Computed values

GW (G0W0@HSE06) predicts that Rb2HfCl6 (P-3m1) has a calculated band gap of 7.30 eV.

HSE12s+SOC predicts that BaIr2Cu intermetallic (R3m) has a density of states within about 0.2 eV of the Fermi level of 0.770 states/eV per atom and a mean Fermi velocity of 2.886 10⁵ m/s.

HSE06 hybrid DFT gives MgMoAu2 (P4/mmm) (remark: doubtful: it includes the strain energy of another functional's geometry) an energy of formation of -0.01 eV/atom.

r2SCAN meta-GGA gives TlCaSbBr3Cl3 (P1) a calculated band gap of 3.15 eV.

r2SCAN meta-GGA predicts that manganese tin fluoride (MnSnF6) (Fm-3m) (remark: not the ground state) has a largest spin moment on one atom of 4.422 μB.

N12 gives L10 CuAu (P4/mmm) (under uniaxial strain of -2.4% in the [001] direction, other dimensions fixed) (remark: without LO-TO splitting) a top optical phonon of 210 cm-1.

SevenNet-l3i5 (machine-learned potential) gives CrPt2Pd intermetallic (P4/mmm) a volume of 15.0 Å³/atom.

HSE06+D3(BJ) gives ZnSb2Se (R3m) a calculated band gap of 0.40 eV.

r2SCAN meta-GGA predicts that SnGeSi2O8 (Cmm2) has a mean electron mass of 0.33 m_e.

DFT (PBEsol) gives IrGe2 (Fm-3m) (on the lattice of IrSn2) (remark: doubtful) a phonon-limited resistivity at 300 K of 114.0 μΩ cm.

r2SCAN meta-GGA gives ZnSiN2 (R-3m) a hole mass (harmonic mean over directions) of 0.668 m_e.

DFT (PBEsol) gives GaB2 (P6/mmm) a volume of 9.3 Å³/atom.

r2SCAN meta-GGA gives Nb4Ni4SiGe3 (I4mm) (+1.5% uniaxial strain along [110], other dimensions held) (remark: without LO-TO splitting) a top optical phonon of 389 cm-1.

r2SCAN meta-GGA gives SrMg2Sb2 (I4/mmm) a volume of 29.5 Å³/atom. In the lab, SrMg2Sb2 (P-3m1) shows a volume of 29.96 Å³/atom (diffraction).

HSE06 hybrid DFT predicts that aluminum germanide (Al8Ge) (I4/mmm) has a calculated band gap of 0.00 eV.

r2SCAN+SOC predicts that cadmium tin telluride (Cd3SnTe4) (I-42m) has a hole mass (harmonic mean over directions) of 0.661 m_e.

DFT (PBEsol) gives francium gold sulfide (FrAuS) (Cmcm) a mean electronic relative permittivity of 4.669 and a long-wavelength refractive index (mean over directions) of 2.161.

DFT (PBEsol) gives Rb2SiH6 (Fm-3m) a Poisson's ratio (Hill average) of 0.262, a longitudinal speed of sound in a polycrystal of 3.546 km/s, a transverse speed of sound in a polycrystal of 2.015 km/s and an elastic Debye temperature of 275.5 K.

DFT (PBEsol) gives iron ruthenium silicide (Fe3RuSi4) (Im-3m) a transverse speed of sound in a polycrystal of 3.985 km/s and an elastic Debye temperature of 599.0 K.

r2SCAN meta-GGA predicts that gallium gold antimonide (GaAu2Sb) (R-3m) has a density of states within about 0.2 eV of the Fermi level of 0.412 states/eV per atom and a mean Fermi velocity of 11.43 10⁵ m/s.

r2SCAN+rVV10 predicts that Sr2CaCu intermetallic (P4mm) (constrained to the Sr2CaAu lattice) (remark: doubtful) has a density of states within about 0.2 eV of the Fermi level of 0.920 states/eV per atom and a mean Fermi velocity of 3.314 10⁵ m/s.

r2SCAN+rVV10 predicts that VNi intermetallic (P21/m) (-1.6% uniaxial deformation along [010]) has a volume of 11.5 Å³/atom.

SOGGA gives nickel zinc silicide (NiZnSi) (Imma) (remark: doubtful: it includes the strain energy of another functional's geometry) an energy of formation of -0.22 eV/atom.

mBEEF predicts that TaTiSi (I4/mmm) has a volume of 15.3 Å³/atom.